{"formula": "ZnSnF6", "sg": "R-3, No. 148", "xc": "DD-RSH-CAM with spin-orbit coupling", "calculated VBM–CBM gap [eV]": 10.7}
{"formula": "delta-SrSiO3", "xc": "DD-RSH-CAM with spin-orbit coupling", "calculated VBM–CBM gap [eV]": 8.6}
{"formula": "SrNb8O14", "sg": "Pbam, No. 55", "xc": "DFT-HSE06", "calculated VBM–CBM gap [eV]": 0.9}
{"formula": "Mg2ZnS3", "sg": "Cmc21, No. 36", "xc": "DD-r²SCANH with spin-orbit coupling", "calculated VBM–CBM gap [eV]": 5.1}
{"formula": "Cu2ZnSiTe3S", "sg": "Cm, No. 8", "xc": "DFT-HSE06", "calculated VBM–CBM gap [eV]": 1.2}
{"formula": "Ga2Te5", "sg": "I4/m, No. 87", "xc": "HSE06 with spin-orbit coupling", "calculated VBM–CBM gap [eV]": 1.4, "experiment": "Ga2Te5 (I4/m): smallest direct gap = 1.36 eV (film, optical absorption corrected for scattering)"}
{"formula": "Y3TaPd12", "sg": "P4/mmm", "xc": "DFT-r2SCAN", "calculated VBM–CBM gap [eV]": 0.0}
{"formula": "stibioclaudetite (SbAsO3)", "sg": "P21/c, No. 14", "xc": "DFT-HSE06", "calculated VBM–CBM gap [eV]": 4.5}
{"formula": "SiSe", "sg": "Pnma, No. 62", "xc": "HSE06 with spin-orbit coupling", "calculated VBM–CBM gap [eV]": 0.4}
{"formula": "Pd5InAs", "sg": "P4/mmm, No. 123", "xc": "DFT-r2SCAN", "calculated VBM–CBM gap [eV]": 0.0}
{"formula": "Li4Ca3Ge2N6", "sg": "C2/m, No. 12", "xc": "DFT-HSE06", "calculated VBM–CBM gap [eV]": 3.8}
{"formula": "Sc3GaO6", "sg": "R-3", "xc": "G0W0 with spin-orbit coupling", "calculated VBM–CBM gap [eV]": 7.1}